r2SCAN predicts that Heusler Pd$_{2}$MnIn has a volume per atom of 16.2 Å3/atom. r2SCAN gives KSmO2 (R-3m) a volume per atom of 17.1 Å3/atom. LDA predicts that Ca2Pt2Ga (C2/c) has a volume per atom of 20.0 Å3/atom. r2SCANh predicts that Cu$_{16}$Zn$_{7}$SnSi$_{8}$S$_{32}$ (Cm) has a volume per atom of 18.2 Å3/atom. r2SCAN gives Y$_{3}$O$_{4}$Br (Cmcm) a volume per atom of 17.3 Å3/atom. r2SCAN+rVV10 predicts that Bi$_{2}$AsS (R$\bar{3}$m) has a volume per atom of 25.8 Å3/atom. r2SCAN gives 2H-WS$_{2}$ (no spin) a volume per atom of 19.1 Å3/atom. Measurements on WS2 (P63/mmc) find a volume of 17.68 Å³/atom (diffraction). r2SCAN+rVV10 predicts that orthorhombic BaF2 (Pnma) has a volume per atom of 17.5 Å3/atom. Measurements on BaF2 (Fm-3m) find a volume of 19.86 Å³/atom (diffraction). r2SCAN gives Pd$_{3}$Bi$_{2}$Te$_{2}$ (C2/m) a volume per atom of 24.1 Å3/atom. r2SCAN predicts that EuPd3B (Pm-3m) has a volume per atom of 16.3 Å3/atom. As measured, it has a volume of 14.78 Å³/atom (diffraction). r2SCANh predicts that Bi$_{2}$Si$_{3}$O$_{9}$ (P6$_{3}$/m) has a volume per atom of 13.7 Å3/atom. r2SCANh gives ordered Hf$_{0.0625}$Ti$_{0.9375}$S$_{2}$ (R$\bar{3}$m) a volume per atom of 19.9 Å3/atom. r2SCAN predicts that Rb$_{3}$As (P6$_{3}$/mmc) has a volume per atom of 43.0 Å3/atom. r2SCAN gives Pr5Ni19 (R-3m) a volume per atom of 14.4 Å3/atom. r2SCAN predicts that Tm3RuZn2 (P-3m1) has a volume per atom of 20.1 Å3/atom. r2SCAN gives Sc4NiZn (F-43m) a volume per atom of 19.6 Å3/atom. r2SCAN gives Zn$_{16}$RuSi$_{15}$O$_{48}$ (P1) a volume per atom of 11.1 Å3/atom. r2SCAN gives Cu$_{72}$SnSi$_{23}$ (P$\bar{6}$m2) a volume per atom of 11.8 Å3/atom. r2SCAN+rVV10 predicts that Pr$_{2}$CoSn$_{4}$ (Amm2) has a volume per atom of 25.2 Å3/atom. r2SCAN+U gives Ba$_{8}$ScCr$_{7}$F$_{40}$ (P1) a volume per atom of 14.1 Å3/atom. r2SCAN+rVV10 gives olivine-type Ca$_{2}$GeO$_{4}$ a volume per atom of 14.3 Å3/atom. Experimentally, it has a volume of 14.46 Å³/atom (295 K, diffraction). HSE06 gives Mg$_{2}$C$_{2}$AsP$_{3}$ (C2) (no spin) a volume per atom of 15.3 Å3/atom. HSE06 predicts that Ca$_{3}$Mo$_{2}$O$_{7}$ (Cmc2$_{1}$) has a volume per atom of 12.6 Å3/atom. r2SCAN predicts that Ag$_{5}$Ga$_{2}$ (C2/c) has a volume per atom of 16.9 Å3/atom.